Computed values

ordered Zr₀.₅Ti₀.₅O₂ [No. 31], uniaxially strained by +2% along [100] by PET-MAD-S 1.6 (machine-learned potential) -> volume 19.0 Å³ per atom
SrZrO3 [Pnma], -0.75% uniaxial strain along [010] by rigid-ion Morse (force field) -> volume 14.0 Å³ per atom [measured: unstrained SrZrO3 (Pnma): volume = 13.79 Å³/atom (diffraction)]